DFT results

Q: What does DFT (r2SCAN) give for Rh3Zn2Al (space group P-3m1)?
A: The volume per atom is 13.2 Å³/atom.

Task: estimate the DFT (r2SCAN) result for NbTaCaO₄ (space group Pma2, no. 28).
Answer: volume per atom 12.5 Å³/atom

Q: What does r2SCAN+rVV10 give for AgLaSrTe₃ (space group Pnma, no. 62)?
A: The volume per atom is 32.7 Å³/atom.

Q: What does DFT (r2SCAN) give for Pt₁₀CsAs₃ (space group Amm2, no. 38)?
A: The volume per atom is 18.8 Å³/atom.

Q: What does r2SCAN+rVV10 give for InCd₃ (space group Pm3̄m, no. 221)?
A: The volume per atom is 22.2 Å³/atom.

Q: What does r2SCAN+rVV10 give for Bi₇Te (space group C2/m, no. 12) (spin-paired calculation)?
A: The volume per atom is 35.3 Å³/atom.

Q: What does DFT (PBEsol) give for SrPd2Al2 (space group I4/mmm)?
A: The volume per atom is 20.1 Å³/atom.

Q: What does r2SCAN+U give for RhNiTeO₆ (space group P4₂nm, no. 102)?
A: The volume per atom is 10.7 Å³/atom.

Task: estimate the r2SCANh result for post-titanite CaGe₂O₅.
Answer: volume per atom 10.8 Å³/atom
Experiment gives CaGe2O5 (P1) a volume of 11.28 Å³/atom (diffraction).

Task: estimate the DFT (r2SCAN) result for Ge₂IrO₆ (space group P4₂/mnm, no. 136).
Answer: volume per atom 9.8 Å³/atom

Q: What does hybrid DFT (HSE06) give for zinc-blende CdS (space group F-43m)?
A: The volume per atom is 25.5 Å³/atom.
As measured, CdS (F-43m) has a volume of 24.81 Å³/atom (diffraction).

Task: estimate the r2SCAN+rVV10 result for In₇Se₂S₇ (space group C2/m, no. 12).
Answer: volume per atom 22.8 Å³/atom

Task: estimate the DFT (r2SCAN) result for RhSbAs (space group P2₁/c, no. 14).
Answer: volume per atom 19.7 Å³/atom

Task: estimate the DFT (r2SCAN) result for Ta3Ru2 (space group Cmmm).
Answer: volume per atom 16.1 Å³/atom

Q: What does r2SCAN+rVV10 give for AuSbTe (space group C2/m)?
A: The volume per atom is 25.8 Å³/atom.

Task: estimate the DFT (r2SCAN) result for ReW₂B₂C₂ (space group P6₃mc, no. 186).
Answer: volume per atom 9.8 Å³/atom

Task: estimate the hybrid DFT (HSE06) result for IrAlTeO₆ (space group P4₂nm, no. 102).
Answer: volume per atom 10.3 Å³/atom

Q: What does hybrid DFT (HSE06) give for MnSe (manganese selenide) (space group P6₃/mmc, no. 194)?
A: The volume per atom is 24.3 Å³/atom.
When MnSe (P63mc) is measured, the volume is 24.70 Å³/atom (diffraction).

Task: estimate the HSEsol result for HfBaTl₂Te₄ (space group I4̄2m, no. 121).
Answer: volume per atom 35.4 Å³/atom

Task: estimate the r2SCAN+rVV10 result for TlBi (space group P3m1).
Answer: volume per atom 31.5 Å³/atom

Q: What does r2SCAN+rVV10 give for Zn₃Si₄H₄Br₆ (space group P3̄m1, no. 164)?
A: The volume per atom is 21.1 Å³/atom.

Q: What does r2SCAN+rVV10 give for Zn₂SiSe₄ (space group I4̄, no. 82)?
A: The volume per atom is 22.8 Å³/atom.

Task: estimate the DFT (r2SCAN) result for Be₄Zr₃Se (space group P6̄m2, no. 187).
Answer: volume per atom 15.3 Å³/atom

Q: What does r2SCAN+rVV10 give for GeOsSe (space group Pmn21)?
A: The volume per atom is 17.3 Å³/atom.

Task: estimate the HSE06+D3 result for P₄Se₅ (space group Pna2₁, no. 33).
Answer: volume per atom 24.8 Å³/atom
In the lab, it shows a volume of 26.48 Å³/atom (diffraction).

Q: What does r2SCAN+rVV10 give for Sc₃PS₃ (space group Pm3̄m, no. 221)?
A: The volume per atom is 19.9 Å³/atom.

Task: estimate the DFT (r2SCAN) result for Al₂CaGe₂ (space group P3̄m1, no. 164).
Answer: volume per atom 21.5 Å³/atom
Experiment gives it a volume of 21.68 Å³/atom (293 K, diffraction).

Q: What does DFT (r2SCAN) give for α-sodium aluminate?
A: The volume per atom is 9.4 Å³/atom.

Task: estimate the r2SCAN+rVV10 result for RuLa₂CN₂ (space group Immm, no. 71).
Answer: volume per atom 15.6 Å³/atom

Q: What does r2SCAN+U give for WNpO₆ (space group P4, no. 75)?
A: The volume per atom is 15.3 Å³/atom.

Task: estimate the DFT (r2SCAN) result for ZrSc₆N₇ (space group C2/m, no. 12).
Answer: volume per atom 11.4 Å³/atom

Q: What does DFT (PBEsol) give for CrNdB₄ (space group Pbam, no. 55)?
A: The volume per atom is 10.2 Å³/atom.